| Crystal | Symmetry | System | Functional | Remark | Result | measured |
|---|---|---|---|---|---|---|
| CsTaOBrF3 | P1 | - | RS-DDH+SOC | - | calculated smallest direct gap 5.592 eV | - |
| delafossite ScCuO2 | R-3m | -0.8% uniaxial strain parallel to [1-100] | HSE06 | - | calculated smallest direct gap 3.642 eV | unstrained ScCuO2 (3-layer polytype, R-3m): optical gap 3.88 eV (powder, UV-vis absorption spectra) |
| TiTeHBr | R3m | at the lattice parameters of ZrTeHBr | HSE06+D3(BJ) | - | calculated smallest direct gap 1.879 eV | - |
| TiO2 (titanium oxide) | C2/m | - | TPSSh | - | calculated smallest direct gap 3.666 eV | TiO2 (anatase, I41/amd): smallest direct gap 3.5 eV |
| 3R-AgInO2 | - | under uniaxial strain of -3% in the [11-20] direction, other dimensions fixed | PBEsol | - | calculated smallest direct gap 1.043 eV | unstrained AgInO2 (3-layer polytype, R-3m): smallest direct gap 3.0 eV (powder, diffuse reflectance) |
| SiO2 | P2_1/c | (100) plane strained biaxially by +0.75% | HSE06 | - | calculated smallest direct gap 7.473 eV | unstrained SiO2 (P42/mnm): optical gap 8.75 eV (single crystal, 290 K, optical absorption threshold) |
| CsCaAt3 | P6_3/mmc | - | r²SCAN+D3(BJ)-ATM | - | calculated smallest direct gap 3.330 eV | - |
| CaAuF5 (calcium gold fluoride) | P-1 | (001) plane strained biaxially by -0.5% | DD-RSH-CAM | - | calculated smallest direct gap 8.961 eV | - |
| Fr2CuAgTiS4 | C222 | +1% uniaxial strain parallel to [010] | SCAN+rVV10 | - | calculated smallest direct gap 2.193 eV | - |
| Ag2CdZn3AlGaS8 | P1 | - | BLYP+D3 | - | calculated smallest direct gap 1.835 eV | - |
| SrCa2Sb2 | P-3m1 | - | DD-RSH-CAM | - | calculated smallest direct gap 2.390 eV | - |
| rhombohedral BN | - | - | rev-vdW-DF2 | - | calculated smallest direct gap 4.653 eV | BN (hexagonal (layered), P63/mmc): smallest direct gap 6.42 eV (film, 300 K, photocurrent excitation spectroscopy) |
| Al3As2Sb | P3m1 | pressurized to 2 GPa | rMGGAC | - | calculated smallest direct gap 1.460 eV | - |
| InGa2AlAs4 (indium gallium aluminum arsenide) | Pmm2 | - | evGW0@PBEsol | - | calculated smallest direct gap 1.248 eV | - |
| AlVO4 (aluminum vanadium oxide) | C2/m | - | GW (G0W0 from HSE06) | - | calculated smallest direct gap 4.864 eV | - |
| CaHgBr2 (calcium mercury bromide) | R-3m | - | GLLB-SC | - | calculated smallest direct gap 6.133 eV | - |
| Cs3Rb2CuSb2 (cesium rubidium copper antimonide) | R-3m | - | LDA | - | calculated smallest direct gap 1.008 eV | - |
| CsHgBiF6 (cesium mercury bismuth fluoride) | P312 | - | HSE06 | - | calculated smallest direct gap 4.961 eV; Voigt–Reuss–Hill shear modulus 6.47 GPa; Hill-averaged Young's modulus 17.54 GPa; elastic constant C11 42.66 GPa; elastic constant C12 31.75 GPa; elastic constant C13 13.15 GPa | - |
| SrRu2O6 | P-31m | -4.5% biaxial strain in the (0001) plane | HSE06 | - | calculated smallest direct gap 0.540 eV; strain energy 45.58 meV atom⁻¹; average in-plane normal stress (+ tensile, − compressive) -11.26 GPa | unstrained SrRu2O6 (P-31m): band gap 0.4 eV (single crystal, 10 K, Ru L3 RIXS) |
| Ra2SrBr6 (radium strontium bromide) | P-62m | at the lattice parameters of Ba2SrBr6 | PBE0 | - | calculated smallest direct gap 5.510 eV | - |
| R-Nb2O5 | C2/m | -3% uniaxial strain parallel to [001] | HSE06 | - | calculated smallest direct gap 4.374 eV; strain energy 9.417 meV atom⁻¹; uniaxial stress (tension positive) -8.034 GPa | unstrained Nb2O5 (orthorhombic, Pbam): band gap 3.5 eV |
| HfZrPtS6 (hafnium zirconium platinum sulfide) | Cm | at the lattice parameters of HfZrPtSe6 | r²SCAN+rVV10 | - | calculated smallest direct gap 1.665 eV | - |
| NaBa2AgBr6 (sodium barium silver bromide) | R3 | - | AM05 | - | calculated smallest direct gap 3.045 eV | - |
| Cs2SnCl3I | I4mm | - | HSE06 | - | calculated smallest direct gap 2.139 eV | - |
| NaLiZnSnSe4 | Pc | - | HSE06 | - | calculated smallest direct gap 2.503 eV; hole conductivity effective mass (directional harmonic mean) 0.587 m0 | - |
| Li2NaInCl6 (lithium sodium indium chloride) | R3 | (10-10) plane strained biaxially by -0.8% | evGW@r²SCAN | - | calculated smallest direct gap 7.367 eV | - |
| Be3Zn2Se2Te3 | R3m | - | HSE06 | - | calculated smallest direct gap 1.991 eV; hole conductivity effective mass (directional harmonic mean) 0.350 m0 | - |
| CsRbTe (cesium rubidium telluride) | F-43m | - | WC | - | calculated smallest direct gap 2.427 eV | - |
| GeSiC2 | P-4m2 | (001) plane strained biaxially by +2.4% | PBEsol | - | calculated smallest direct gap 1.679 eV | - |
| Au3TaSSe3 | R3m | - | HSE06 | - | calculated smallest direct gap 1.837 eV; hole conductivity effective mass (directional harmonic mean) 0.454 m0 | - |
| Pb4CdS3Se2 | I4mm | - | HSE06 | - | calculated smallest direct gap 1.070 eV; hole conductivity effective mass (directional harmonic mean) 0.233 m0 | - |
| HgCdSe2 | P3m1 | - | r2SCAN | doubtful: the gap is so narrow that the bands may be crossed or inverted | calculated smallest direct gap 0.073 eV | - |